Computed values

[r2SCAN] monoclinic CaGe₂O₅, ε_biax = +2.4% in the (100) plane: reciprocal of the direction-averaged inverse hole effective mass = 2.925 m_0, strain energy per atom = 12.33 meV atom⁻¹, direction-averaged in-plane stress σ_ip (positive for tension) = 7.340 GPa
[Tersoff (force field)] 87R-SiC, under uniaxial strain of +1.5% in the [11̄00] direction: strain energy per atom = 3.225 meV atom⁻¹, uniaxial normal stress (compression negative) = 6.650 GPa
[HSE06] Sr₂Ta₂O₇ (No. 12): computed energy gap = 6.09 eV; vs experiment: Sr2Ta2O7 (Cmcm): band gap 4.6 eV
[WC] MnPtNiGa (No. 216), at 4 GPa: density of states within about 0.2 eV of the Fermi energy = 0.614 states/eV per atom, Fermi velocity averaged over the Fermi surface = 4.656 10⁵ m/s, spin polarisation near the Fermi level = -28.76 %, highest spin moment of any atom = 3.442 μ_B
[r2SCAN] Rb4KI5 (Immm): isotropic shear modulus μ (Hill approximation) = 5.70 GPa, modulus of elasticity (Hill average) = 14.62 GPa, ν_H = 0.283, polycrystalline P-wave velocity = 2.353 km s⁻¹, speed of sound (shear waves, polycrystal) = 1.293 km s⁻¹
[r2SCAN] CrCu5 (Cmmm), on the lattice of CrPt5: magnetization M = 0.73 μB per atom
[RPA@r²SCAN] HfPt2S2Se4 (P3m1): formation energy = -0.83 eV per atom
[HSE06] Cd3MnTe4 (R3m), spins alternating (10-10) planes: magnetization M = 0.00 μB per atom
[PET-MAD-S 1.6 (machine-learned potential)] Hg₆Se₅Te (No. 164): average volume per atom = 24.6 Å3/atom
[PBEsol+DMFT] Re₄FeAl₅ (No. 123): largest screened d-shell local moment in the paramagnetic phase = 0.574 μ_B, largest unscreened (instantaneous) d-shell local moment = 1.785 μ_B, quasiparticle mass renormalisation = 1.166
[vdW-DF] In₂F₃ (No. 12): computed energy gap = 1.39 eV
[DD-PBE0] Sr₃ZnTaNbO₉ (No. 156): computed energy gap = 5.06 eV